Task: estimate the PBE result for TaPO₅ in P4/nmm.
Answer: formation enthalpy -2.55 eV atom⁻¹

Q: What does PBE give for TaNbWC₃ (tantalum niobium tungsten carbide) in Imm2?
A: The formation enthalpy is -0.37 eV atom⁻¹.

Q: What does PBEsol give for CoPtGeSi in P21?
A: The formation enthalpy is -0.36 eV atom⁻¹.

Q: What does PBE+D3(BJ) give for a sheet of SbPO4 in P21/m (1 layer)?
A: The formation enthalpy is -1.85 eV atom⁻¹.

Task: estimate the rSCAN result for ordered Sn₀.₅Ge₀.₂₅Si₀.₂₅ in P3m1 (remark: doubtful: it includes the strain energy of another functional's geometry).
Answer: formation enthalpy 0.14 eV atom⁻¹

Task: estimate the MACE-MPA-0 (machine-learned potential) result for CsKO (cesium potassium oxide) in F4̄3m.
Answer: formation enthalpy -0.99 eV atom⁻¹

Q: What does PBEsol give for intermetallic TaW in Cmmm (remark: doubtful: it includes the strain energy of another functional's geometry)?
A: The formation enthalpy is -0.05 eV atom⁻¹.

Task: estimate the PBE result for zinc-blende ZnS in F-43m.
Answer: formation enthalpy -0.80 eV atom⁻¹
In experiments on it, the formation enthalpy is -205.98 kJ/mol (298 K, more stable of two crystalline forms).

Q: What does MACE-MPA-0+D3(BJ) (machine-learned potential) give for Li₄In₃GaSe₈ (lithium indium gallium selenide) in R3m?
A: The formation enthalpy is -0.83 eV atom⁻¹.

Task: estimate the r2SCAN+rVV10 result for MnP-type platinum monosilicide (remark: doubtful: it includes the strain energy of another functional's geometry).
Answer: formation enthalpy -0.70 eV atom⁻¹
Experiment gives it a formation enthalpy of -120 kJ/mol (298.15 K).

Task: estimate the PBE result for HfTaC₂ (hafnium tantalum carbide) in P4/mmm (remark: doubtful: it includes the strain energy of another functional's geometry).
Answer: formation enthalpy -0.83 eV atom⁻¹

Q: What does r2SCAN give for Ti₂Ni₂GeSi in P2₁/m?
A: The formation enthalpy is -0.79 eV atom⁻¹.

Task: estimate the r2SCAN result for Si2GeN4 in Fd-3m.
Answer: formation enthalpy -0.85 eV atom⁻¹

Task: estimate the PBEsol result for β-NaS in P63/mmc.
Answer: formation enthalpy -0.85 eV atom⁻¹
Measurements on it find a formation enthalpy of -398 kJ/mol for Na2S2 (powder, 298.15 K, experimental value quoted from the National Bureau of Standards tables).

Q: What does r2SCAN+rVV10 give for diantimony tritelluride in Pnma?
A: The formation enthalpy is -0.10 eV atom⁻¹.
When Sb2Te3 (rhombohedral, R-3m) is measured, the formation enthalpy is -56.5 kJ/mol (298 K).

Task: estimate the PBEsol result for SnSi5 in P21/m.
Answer: formation enthalpy 0.07 eV atom⁻¹

Q: What does PBEsol give for SnSiGeO₆ in P1?
A: The formation enthalpy is -1.98 eV atom⁻¹.

Q: What does LDA give for In₃Al₂GaN₆ (indium aluminum gallium nitride) in P31m?
A: The formation enthalpy is -0.71 eV atom⁻¹.

Q: What does PBE give for ordered Si₀.₅Ge₀.₅ in P6̄m2 (remark: doubtful: it includes the strain energy of another functional's geometry)?
A: The formation enthalpy is 0.04 eV atom⁻¹.

Q: What does PBEsol give for Al₃InAsSb₃ in Pm?
A: The formation enthalpy is -0.14 eV atom⁻¹.

Q: What does PBEsol give for ordered Ta₀.₅Nb₁.₅O₅ in Cm?
A: The formation enthalpy is -2.73 eV atom⁻¹.

Task: estimate the r2SCAN result for TiSnO₄ (titanium tin oxide) in I4̄m2 (remark: doubtful: it includes the strain energy of another functional's geometry).
Answer: formation enthalpy -2.57 eV atom⁻¹

Task: estimate the vdW-DF-C09 result for tin monocarbide in P6₃mc (remark: doubtful: it includes the strain energy of another functional's geometry).
Answer: formation enthalpy 0.81 eV atom⁻¹

Task: estimate the r2SCAN result for a nanosheet of 1T-PtSSe (1-layer-thick film) (remark: doubtful: it includes the strain energy of another functional's geometry).
Answer: formation enthalpy -0.43 eV atom⁻¹